Task: estimate the HSE06 result for trigonal MgCd2P2 [P-3m1, no. 164].
Answer: theoretical min. direct gap 1.19 eV

As measured, CsPbF3 (R3c) has a volume of 21.84 Å³/atom (diffraction).
Task: estimate the r²SCAN+rVV10 result for rhombohedral cesium lead fluoride.
Answer: mean atomic volume 21.4 Å³ per atom

Q: What does HSE06 give for PtSnTe [Pca21]?
A: The theoretical electronic band gap is 0.17 eV.

Q: What does r²SCAN give for tetragonal RbNaTe [P4/nmm, no. 129]?
A: The ε_elec from r2SCAN is 3.85.

In experiments on Y2W3O12 (Pbcn), the formation enthalpy is -4740 kJ/mol.
Q: What does r²SCAN+rVV10 give for Y2W3O12 [C2/c]?
A: The formation energy from the elements is -2.90 eV per atom.

Task: estimate the r²SCAN+rVV10, from the Fermi surface result for Mg2Al2PbC2 [P-3m1].
Answer: average unscreened plasma frequency 5.14 eV

Task: estimate the HSE06 result for anti-Ruddlesden-Popper Sr4Sb2O.
Answer: theoretical min. direct gap 1.71 eV

Q: What does r²SCAN give for monoclinic La2W3O12 (lanthanum(III) tungstate) [C2/c, no. 15]?
A: The high-frequency dielectric constant ε∞ is 3.73, the lowest optical phonon frequency at Γ is 37 cm-1, the highest phonon frequency at Γ with the non-analytical term correction is 975 cm-1 and the mean infrared-active phonon frequency is 171 cm-1.

Task: estimate the r²SCAN+rVV10 result for rhombohedral ordered Cs0.5Rb0.25K0.25I [R-3m, no. 166].
Answer: mean atomic volume 50.9 Å³ per atom

Q: What does HSE06 give for orthorhombic LiCaBi [Pnma, no. 62]?
A: The theoretical min. direct gap is 1.09 eV, the ρ is 5.45 g/cm^3 and the decomposition energy (negative if stable) is -90 meV per atom.

Q: What does r²SCAN give for monoclinic TlNbO4 [P2/c, no. 13]?
A: The high-frequency dielectric constant ε∞ is 5.85, the frequency of the lowest-lying optical mode is 84 cm-1 and the highest phonon frequency at Γ with the non-analytical term correction is 792 cm-1.

In the lab, LiZnAs (F-43m) shows a band gap of 1.51 eV (300 K, optical absorption edge).
Q: What does HSE06 give for half-Heusler lithium zinc arsenide [F-43m, no. 216]?
A: The theoretical electronic band gap is 1.47 eV.

Q: What does HSE06 give for monoclinic CsAlTe2 [C2/c, no. 15]?
A: The theoretical electronic band gap is 2.78 eV.

Q: What does isotropic Eliashberg theory in PBEsol give for ReAl4 [Im-3m]?
A: The isotropic Migdal–Eliashberg critical temperature is 6.9 K.

Q: What does r²SCAN give for monoclinic Li2Sn2O5 [C2/m, no. 12]?
A: The electron density-of-states effective mass is 0.41 m₀, the electron effective mass in the lightest direction is 0.36 m₀, the largest principal value of the conduction-band effective mass tensor is 0.56 m₀, the energy separation to the next conduction band at the CBM is 3.13 eV, the hole density-of-states effective mass is 9.36 m₀ and the effective hole mass mh* along the direction of smallest mass is 1.33 m₀.

Task: estimate the r²SCAN, of the electrons alone, at long wavelengths result for scheelite zirconium germanate.
Answer: refractive index 2.129 and birefringence 0.058